* ordered KTa$_{0.5}$Nb$_{0.5}$O$_{3}$ (Imm2), +1% biaxial strain in the (010) plane: r²SCAN lattice parameter along the a axis 5.733 Å, unit-cell parameter b 7.921 Å, c-axis lattice parameter 5.745 Å, mass density 5.704 g/cm^3, mean nearest-neighbor separation 2.084 Å, minimum first-shell distance around O 1.892 Å
* γ-TaNO, -2.4% biaxial strain in the (001) plane: DD-r2SCANH computed E$_{g}$ (direct) 3.910 eV [observed: unstrained TaNO (C2/m): smallest direct gap 2.59 eV (powder, optical)]
* Ga$_{2}$AlB$_{2}$Sb$_{5}$ (R3m): PET-OMAD-S (machine-learned potential) heat of formation 0.22 eV/atom
* PbSn5Se6 (C2/m), +3.6% shear strain between [001] and [010]: PET-OMat-S (machine-learned potential) min. optical phonon freq. at Γ (imag. as negative) -46.78 cm-1
* 3R-molybdenum diselenide, -2% uniaxial strain along [11-20]: GFN1-xTB (tight binding) (remark: doubtful: it relaxed to a cell whose proportions differ from the given one's by over 8%) computed band gap E$_{g}$ 1.09 eV [observed: MoSe2 (3-layer polytype, R3m): optical gap 1.4 eV (nanostructure, 2 layers, 4 K, photoluminescence)]
* AlBAsSb (R3m), at 4 GPa: HSEsol computed band gap E$_{g}$ 0.00 eV
* Ta2NbVS8 (Pmm2): r2SCAN+SOC density of states N(E) averaged over approximately E$_{F}$ ± 0.4 eV 0.414 states/eV per atom, maximum site-projected spin moment 1.386 μB, max. abs. orbital moment on a single atom 0.013 μB
* Sr3Al2O6 (I4/mmm): MACE-MPA-0 (machine-learned potential) heat of formation -3.04 eV/atom [observed: Sr3Al2O6 (Pa-3): formation enthalpy -844.79 kcal/mol (298 K)]
* Mg$_{2}$Zr$_{2}$Zn (I4/mmm): MACE-MPA-0 (machine-learned potential) cell volume per atom 20.6 Å3/atom
* Rb$_{2}$LiMoF$_{6}$ (Fm$\bar{3}$m): r²SCAN min. optical phonon freq. at Γ (imag. as negative) 99.18 cm-1
* Pb$_{3}$GeSe$_{8}$ (P2/m): rVV10 average nearest-neighbor distance around Pb (CN = 6) 2.999 Å
* Hf$_{2}$PdIr (Fm$\bar{3}$m): PBEsol computed band gap E$_{g}$ 0.00 eV
* SiSe2 (P6322): rev-vdW-DF2 (remark: without LO-TO splitting) highest optical phonon frequency at Γ 401 cm-1 [observed: SiSe2 (bulk chain structure of edge-sharing tetrahedra, Ibam): highest zone-centre phonon 515 cm⁻¹ (Raman)]
* ordered Sc$_{0.2}$Al$_{0.8}$N (I$\bar{4}$m2): SCAN (remark: doubtful) orientationally averaged effective hole mass (harmonic average) 1.320 m0
* LaY$_{4}$ (I4/m): PET-OMAD-S (machine-learned potential) G$_{Hill}$ 15.26 GPa, Hill Young's modulus E$_{H}$ 39.75 GPa, c$_{11}$ 50.24 GPa, c$_{12}$ 22.97 GPa, c$_{13}$ 27.49 GPa, c$_{33}$ 45.98 GPa
* cubic diamond (carbon), -0.5% uniaxial strain along [110]: GFN1-xTB (tight binding) cell volume per atom 5.5 Å3/atom [observed: unstrained C (Fd-3m): volume 5.67 Å³/atom (313 K, diffraction)]
* W$_{3}$Ti (Fm$\bar{3}$m): PBEsol intrinsic resistivity at 300 K 6.8 uOhm cm
* Ga$_{3}$Al$_{2}$BP$_{6}$ (P3m1), on the lattice of Ga3Al2BAs6: GW (G₀W₀@r2SCAN) computed band gap E$_{g}$ 1.31 eV
* In2Au3P5 (R3m): r²SCAN heat of formation 0.07 eV/atom
* LiScNiPb (F$\bar{4}$3m): r²SCAN (remark: doubtful) mean high-frequency relative permittivity 22.63, polarization-averaged long-wavelength refractive index 4.758
* NbTa$_{2}$Mo$_{6}$ (P$\bar{3}$1m): HSE06 cell volume per atom 16.1 Å3/atom
* tetradymite (Bi2Te2S) (R-3m), -3% uniaxial strain along [11-20]: r2SCAN+rVV10 c-axis lattice parameter 30.82 Å, mass density 7.442 g/cm^3, mean nearest-neighbor separation 3.000 Å, minimum first-shell distance around Te 3.018 Å, first-shell Te bond distance (max.) 3.030 Å, average lateral strain 0.958 % [observed: unstrained Bi2Te2S (tetradymite, R-3m): a = 4.238, c = 29.589 Å, density 7550 kg/m³]
* ordered Sr$_{0.5}$Ca$_{0.5}$S (P4/mmm), +3% biaxial strain in the (001) plane, other dimensions held: PET-MAD-S 1.6 (machine-learned potential) elastic strain energy 18.94 meV/atom, mean in-plane normal stress in the tension-positive convention 3.664 GPa
* ordered Cs$_{0.5}$Rb$_{0.5}$KAuP (Pm): PBEsol+D3(BJ) orientationally averaged effective hole mass (harmonic average) 1.756 m0, enthalpy of mixing ΔH$_{mix}$ from the P21/m end members RbKAuP and CsKAuP 3.643 meV/atom